Calculated properties

LDA gives a sheet of Bi2AsSb3Se4Te5 (+2.4% uniaxial strain along a shortest lattice vector) a lattice constant a of 4.188 Å, a b of 21.20 Å, a nearest-neighbor distance averaged over all atoms of 2.873 Å, a thickness t measured between outermost atomic centres of 7.022 Å, a d_min(Se–first shell) of 2.751 Å and a maximum first-shell Se–neighbour separation r_max of 3.058 Å. SevenNet-0 (machine-learned potential) predicts that tetragonal Ag6InSn [P4/mmm] (remark: without LO-TO splitting) has an ω_max(Γ) of 123 cm^-1. In experiments on K (Im-3m), the shear modulus is 0.9 GPa (Voigt-Reuss-Hill average of measured elastic constants), the Young's modulus is 3.6 GPa (bcc), the C11 is 3.7 GPa (300 K) and the C12 is 3.153 GPa (single crystal). r2SCAN+D3(BJ)+SOC gives cubic K [Im-3m] a density of states N(E) averaged over approximately E_F ± 0.2 eV of 0.686 states/eV per atom, a ⟨v_F⟩ of 9.143 10⁵ m/s, a polycrystalline shear modulus in the Voigt-Reuss-Hill approximation of 1.37 GPa, an E_VRH of 3.66 GPa, an elastic stiffness constant C11 of 4.26 GPa and an elastic stiffness constant C12 of 3.33 GPa. LDA predicts that monoclinic MgZnO2 [Cm] ((010) in-plane biaxial strain of +1%) has a hole conductivity effective mass (directional harmonic mean) of 0.856 m_e, a strain energy per atom of 1.385 meV/atom and an avg. in-plane stress (+ = tension) of 1.899 GPa. SevenNet-l3i5+D3(BJ) (machine-learned potential) predicts that Cu2HgSnS4 [I-42m] has a mean atomic volume of 21.1 Å³/atom. As measured, PbSnO3 (Fd-3m) has a volume of 15.39 Å³/atom (diffraction). PBEsol predicts that tetragonal PbSnO3 [I4/m] has a mean atomic volume of 17.0 Å³/atom. PET-OMat-S (machine-learned potential) predicts that RuCoNi2 [F-43m] has a mean atomic volume of 11.9 Å³/atom. HSE06 gives HfSnSe4 [P-3m1] a calculated band gap E_g of 0.94 eV. PBEsol predicts that monoclinic LiAgFeTe2 [C2/m] (remark: not the ground state) has a mean atomic volume of 25.1 Å³/atom. r2SCAN+rVV10 gives rhombohedral TaCu [R-3m] a density of states N(E) averaged over approximately E_F ± 0.2 eV of 0.720 states/eV per atom. rigid-ion Morse (force field) gives trigonal MgZn2O3 [P3m1] ((0001) in-plane biaxial strain of -3%) a strain energy per atom of 12.59 meV/atom and an avg. in-plane stress (+ = tension) of -6.002 GPa. PET-OMAD-S (machine-learned potential) gives trigonal TaNbCN [P3m1] a mean atomic volume of 11.0 Å³/atom.